Computed values

Li2MgHgAs2 (P-4m2) by SOGGA => lowest optical phonon frequency at Γ (imaginary shown as negative) 61.47 1/cm
CsRbMg2As2 (P4mm) by vdW-DF3-opt1 => E<sub>f</sub> -0.74 eV per atom
β-cristobalite SiO<sub>2</sub> (I-42d, No. 122), +2% uniaxial strain along [110] by r2SCAN => ⟨ε<sub>⊥</sub>⟩ 0.049 %
Y<sub>2</sub>PtN<sub>2</sub> (I4/mmm, No. 139) by MACE-MPA-0 (machine-learned potential) => G<sub>VRH</sub> 76.86 GPa, E<sub>VRH</sub> 188.5 GPa, elastic stiffness coefficient c<sub>11</sub> 244.9 GPa, elastic stiffness coefficient c<sub>12</sub> 82.74 GPa, elastic stiffness coefficient c<sub>13</sub> 45.08 GPa, elastic stiffness coefficient c<sub>33</sub> 206.5 GPa
Li2CdSnS4 (I-42m), +1.5% biaxial strain in the (001) plane by PBEsol+D3(BJ) => calculated band-gap energy 1.85 eV [experimental value: unstrained Li2CdSnS4 (Pmn21): band gap = 3.26 eV (powder, diffuse reflectance)]
ZnCrF<sub>6</sub> (R-3, No. 148) by HSE06 (remark: without LO-TO splitting) => ω<sub>max</sub>(Γ) 670 1/cm
PdCu<sub>2</sub>In (P4/mmm, No. 123) by PBEsol (remark: without LO-TO splitting) => ω<sub>max</sub>(Γ) 215 1/cm
Cs3RbS2 (P-4m2), at 1.5 GPa by LDA => direction-averaged optical dielectric constant 3.698, orientationally averaged refractive index in the long-wavelength limit 1.923, refractive index difference n<sub>e</sub> − n<sub>o</sub> -0.001
SrPb<sub>2</sub>O<sub>2</sub>I<sub>2</sub> (C2/m, No. 12) by r2SCAN => average electron effective mass 0.53 mₑ
ordered Ta<sub>0.5</sub>Nb<sub>0.5</sub>Pt (C2/m, No. 12), +1.6% biaxial strain in the (001) plane by PET-MAD-S 1.6 (machine-learned potential) => lowest optical phonon frequency at Γ (imaginary shown as negative) 71.39 1/cm
NbPt<sub>3</sub> (Pm-3m, No. 221) by WC (remark: without LO-TO splitting) => ω<sub>max</sub>(Γ) 168 1/cm
Pb<sub>7</sub>Sn<sub>3</sub> (C2/m, No. 12) by BEEF-vdW => calculated band-gap energy 0.00 eV
WMoNiAl (F-43m, No. 216) by PBEsol => E<sub>f</sub> -0.01 eV per atom
Al2BiSbO8 (Cmmm) by MN12-SX => calculated band-gap energy 2.77 eV
NbV<sub>2</sub>B<sub>6</sub> (P6/mmm, No. 191) by r2SCAN => average DOS within approximately ±0.2 eV of the Fermi level 0.401 states/eV per atom
Heusler ScPd<sub>2</sub>Sn, +3% uniaxial strain along [001] by PBEsol => average DOS within approximately ±0.2 eV of the Fermi level 0.486 states/eV per atom, mean Fermi speed 4.767 10⁵ m/s, orientationally averaged unscreened plasma frequency 4.309 eV, intraband plasma energy for polarisation parallel to the basal plane 4.182 eV, c-axis unscreened plasma energy 4.552 eV, directionally averaged resistivity–mean free path product 14.30 10⁻¹⁶ Ω m²
HfTe<sub>2</sub> (R-3m, No. 166) by r2SCAN+D3(BJ) (remark: without LO-TO splitting) => ω<sub>max</sub>(Γ) 182 1/cm
GaVO<sub>4</sub> (I4<sub>1</sub>/a, No. 88) by r2SCAN => mean nearest-neighbor separation 1.742 Å, a-axis length 4.383 Å, average distance from the Ga site to its 8 nearest neighbors 2.480 Å
Li<sub>2</sub>MgCl<sub>2</sub>Br<sub>2</sub> (Cmmm, No. 65) by HSE06 => Debye temperature from elastic wave velocities 237.0 K
ZrTa<sub>2</sub>C (Cmmm, No. 65) by PBEsol => calculated band-gap energy 0.00 eV
Ti<sub>2</sub>Ta<sub>2</sub>Mo (P-1, No. 2) by r2SCAN => average DOS within approximately ±0.4 eV of the Fermi level 1.174 states/eV per atom
Sn<sub>2</sub>NbTe<sub>2</sub> (I4/mmm, No. 139) by HSE06+D3(BJ) (remark: without LO-TO splitting) => ω<sub>max</sub>(Γ) 199 1/cm
RbNaCdTe<sub>2</sub> (I-4m2, No. 119) by PBEsol => E<sub>f</sub> -0.76 eV per atom
Ga<sub>2</sub>Se<sub>2</sub>Te (I4<sub>1</sub>md, No. 109), +1% uniaxial strain along [001] by HSE06 => cell volume per atom 29.7 A^3/atom [experimental value: unstrained Ga2Se2Te (I41md): volume = 28.26 Å³/atom (diffraction)]
Li2CdZnSb2 (R3m) by r2SCAN => crystallographic density D<sub>x</sub> 5.220 g/cc, mean nearest-neighbor separation 2.794 Å, a-axis length 4.609 Å, lattice parameter c 22.57 Å, average distance from the Sb site to its 8 nearest neighbors 2.824 Å
Ta<sub>3</sub>MoAsP<sub>3</sub> (Amm2, No. 38) by PET-OMAD-S (machine-learned potential) (remark: without LO-TO splitting) => ω<sub>max</sub>(Γ) 395 1/cm
HfPt<sub>5</sub>Al (P4/mmm, No. 123) by LDA => E<sub>f</sub> -0.98 eV per atom
K<sub>2</sub>AuCoO<sub>4</sub> (Pm, No. 6) by r2SCANh => calculated band-gap energy 3.26 eV
InAl<sub>5</sub>P<sub>6</sub> (R3, No. 146) by PET-OMat-S (machine-learned potential) (remark: without LO-TO splitting) => ω<sub>max</sub>(Γ) 432 1/cm
CsBe4P3 (P4/mmm) by GAM => cell volume per atom 16.9 A^3/atom
InBi (P4/nmm, No. 129), +1.6% biaxial strain in the (001) plane by HSE06 => calculated band-gap energy 0.00 eV
ordered LaAl<sub>1.5</sub>Ga<sub>0.5</sub> (Pmm2, No. 25), on the lattice of La2Al3Si by HISS => calculated band-gap energy 0.00 eV